formula, symmetry, case, measured, method, remark, highest Γ-point phonon frequency [cm^-1]
TlAlTi2S6, #25, -, -, PET-OMat-S (machine-learned potential), doubtful: it relaxed to a cell whose proportions differ from the given one's by over 8%; without LO-TO splitting, 554
InGaAlSb3, #44, uniaxial strain ε = -1% along [001], -, PET-MAD-S 1.6 (machine-learned potential), without LO-TO splitting, 317
Ge3Si, P-6m2, +3% uniaxial strain along [0001], -, DFT (LDA), without LO-TO splitting, 389
SiGe, #38, -, "Si0.5Ge0.5 (diamond-type random alloy, Fd-3m): highest zone-centre phonon 490 cm⁻¹ (film, 300 K, Raman scattering)", PET-MAD-S 1.6 (machine-learned potential), without LO-TO splitting, 467
PbSnO2, P4mm, +2.4% biaxial strain in the (001) plane, -, rev-vdW-DF2, without LO-TO splitting, 386
MgSiN2, R3m, +3% biaxial strain in the (0001) plane, "unstrained MgSiN2 (wurtzite-derived orthorhombic, Pna21): highest zone-centre phonon 1026 cm⁻¹ (powder, Raman)", DFT-PBE, without LO-TO splitting, 1002
Fe3Co2Pd, P-3m1, -, -, EAM (force field), without LO-TO splitting, 287
CdGeAs2, I-42d, on the lattice of CdSiAs2, "CdGeAs2 (I-42d): highest zone-centre phonon 274 cm⁻¹ (at room temperature, by Raman scattering, on a slice of an ingot)", SevenNet-l3i5+D3(BJ) (machine-learned potential), without LO-TO splitting, 264
Pd2Si, #194, -, -, SevenNet-0 (machine-learned potential), without LO-TO splitting, 264
cubic perovskite KSnI3, #221, under 6 GPa pressure, -, PET-MAD-S 1.6 (machine-learned potential), without LO-TO splitting, 160
B2NP, #160, +3% (0001) biaxial strain, -, SevenNet-0 (machine-learned potential), without LO-TO splitting, 911
PbF4, -, sheet, -, DFT-PBE, without LO-TO splitting, 612
IrNiSi, #216, -, -, PET-OMat-S (machine-learned potential), without LO-TO splitting, 253
SrCaPI, P4/mmm, -, -, WC, without LO-TO splitting, 210
GeSi4C5, R3m, -, -, PET-OMAD-S (machine-learned potential), without LO-TO splitting, 892
P-Ti3AlC, -, -, -, DFT-PBEsol, without LO-TO splitting, 709
PbSiAs2, #160, -1.5% (0001) biaxial strain, -, MACE-MPA-0+D3(BJ) (machine-learned potential), without LO-TO splitting, 372
Cd2SSe, #156, +1.5% (0001) biaxial strain, -, SevenNet-l3i5 (machine-learned potential), without LO-TO splitting, 237
Ag2AlBZrO6, R3m, on the lattice of K2AlBZrO6, -, DFT-PBE, without LO-TO splitting, 1091
PbSnP2, R3m, -, -, PET-MAD-S 1.6+D3(BJ) (machine-learned potential), without LO-TO splitting, 372
SiSn, #156, -, -, DFT (LDA), without LO-TO splitting, 459
B2 AuLu, #221, -, -, r²SCAN+rVV10, without LO-TO splitting, 90
GaAl3Te4, #121, -, -, MACE-MPA-0 (machine-learned potential), without LO-TO splitting, 293
Li2Be2CSe, #99, -, -, PBE+D3(BJ), without LO-TO splitting, 689
beta-AgI, #186, -, "AgI (P63mc): highest zone-centre phonon 112 cm⁻¹ (nanostructure, Raman scattering)", DFT-r2SCAN, without LO-TO splitting, 116
Na2BaSnO4, #187, -, -, MACE-MPA-0 (machine-learned potential), without LO-TO splitting, 636
Nb2WMoS8, #25, -, -, GFN1-xTB (tight binding), doubtful: this method may have relaxed the cell to another structure than the given one; without LO-TO splitting, 395
SrSc2ZrO6, #155, -, -, SevenNet-0 (machine-learned potential), without LO-TO splitting, 711
W3MoO12, #75, -, -, SevenNet-l3i5 (machine-learned potential), without LO-TO splitting, 1006
BaSrPtO4, I4mm, -, -, MACE-MPA-0 (machine-learned potential), without LO-TO splitting, 538
TiIrSi2, #123, -, -, MACE-MPA-0 (machine-learned potential), doubtful: it relaxed to a cell whose proportions differ from the given one's by over 8%; without LO-TO splitting, 295
LiScSTe, #25, -3% (001) biaxial strain, -, DFT-PBEsol, without LO-TO splitting, 449